{"formula": "half-Heusler VRuSb", "sg": "F-43m", "case": "(110) surface", "xc": "r2SCAN+rVV10", "surface energy [J/m²]": 2.07}
{"formula": "YPdAs", "sg": "P4/nmm", "xc": "r2SCAN+rVV10", "volume [Å³ per atom]": 19.5}
{"formula": "CoCuGe", "sg": "P4/nmm", "xc": "r2SCAN", "formation energy [eV per atom]": 0.04}
{"formula": "Tb2Ir3Si5", "sg": "Ibam", "xc": "r2SCAN", "volume [Å³ per atom]": 16.5}
{"formula": "KBa3IO7", "sg": "R3m", "case": "no spin", "xc": "r2SCAN+rVV10", "volume [Å³ per atom]": 21.5}
{"formula": "Cu2O doped to 10^15.1 cm⁻³ with nitrogen and grown at 900 °C with the anion chemical potential a fraction 0 of the way from the anion-poor to the anion-rich limit", "xc": "r2SCAN", "remark": "in holes, at the solubility limit", "log10 of the doping limit per cm³": 20.28}
{"formula": "0.6 µm of Al3GaP4, doped to 1e15 cm⁻³", "xc": "PBEsol", "energy above the binaries [meV per atom]": 3.1}
{"formula": "Si: the Si(001) surface with 3 O and 3 H added, structure c5b057", "xc": "PBEsol", "energy from the start [eV]": -2.70}
{"formula": "(110) NdGaSi surface", "sg": "I41md", "xc": "r2SCAN", "work function [eV]": 3.69}
{"formula": "(110) Heusler Ni2TiGa surface", "sg": "Fm-3m", "case": "ISPIN = 1", "xc": "r2SCAN", "surface energy [J/m²]": 1.86}
{"formula": "Na7Lu8AuS16", "sg": "P2", "xc": "r2SCAN", "volume [Å³ per atom]": 22.0}
{"formula": "Cu(NH3)Cl", "sg": "I213", "xc": "r2SCAN+rVV10", "volume [Å³ per atom]": 11.8, "experiment": "volume 12.41 Å³/atom (146 K, diffraction)"}